DD-r²SCANH run on trigonal Sr2TeI2 in #164 finished: calculated energy gap = 4.36 eV
PBEsol+D3(BJ) run on orthorhombic CF4 in #36, at a pressure of 1 GPa finished: calculated energy gap = 9.51 eV
HSE06+D3(BJ) run on trigonal TiMoS2Se2 in #156 finished: calculated energy gap = 0.00 eV
M05-2X run on monoclinic TiZr2S5Se in #8 finished: calculated energy gap = 3.51 eV
LDA run on La2Cu3Al4Ge in P-4m2, on the lattice of La2Au3Al4Ge finished: calculated energy gap = 0.00 eV
r²SCAN+rVV10 run on triclinic GaCl3 in #2, at a pressure of 8 GPa finished: calculated energy gap = 3.52 eV
HSE06 run on rhombohedral PbHfS3 in #161, -0.8% isotropic strain within the (0001) plane finished: calculated energy gap = 1.85 eV
HSE06 run on rhombohedral Hg2Cd3S3Se2 in #160 finished: calculated energy gap = 0.95 eV
LDA run on Sr3Al3Ge2TaO14 in P321, on the lattice of Sr3Ga3Ge2TaO14 finished: calculated energy gap = 3.85 eV
HSE06 run on In2Ga3P5 in Cm, -2.4% uniaxial strain along [010] (remark: doubtful: the k-mesh, or the interpolation on it, may be too coarse) finished: calculated energy gap = 1.98 eV [measured: Ga0.6In0.4P (alloy, F-43m): band gap 1.85 eV (approximate, 30-35 nm film made by In ion implantation into GaP(111) and annealing)]
r2SCAN run on alpha-cristobalite GeO2 in #92, +1% strain applied along the [100] axis finished: calculated energy gap = 4.07 eV [measured: unstrained GeO2 (rutile, P42/mnm): band gap 4.68 eV]
HSE06 run on powellite (CaMoO4), at a pressure of 2 GPa finished: calculated energy gap = 5.03 eV [measured: CaMoO4 (tetragonal scheelite, I41/a) at ambient pressure: band gap 3.79 eV (powder, UV-vis diffuse reflectance)]
r2SCAN run on AgAu in R-3m finished: calculated energy gap = 0.00 eV
HSE06 run on rhombohedral HfTaMoS6 in #146 (remark: doubtful) finished: calculated energy gap = 0.60 eV
HSE06 run on TaCoPd6 in P-6m2, on the lattice of TaNbPd6 finished: calculated energy gap = 0.00 eV
PBEsol run on hexagonal Ti4InGeN2 in #187 finished: calculated energy gap = 0.00 eV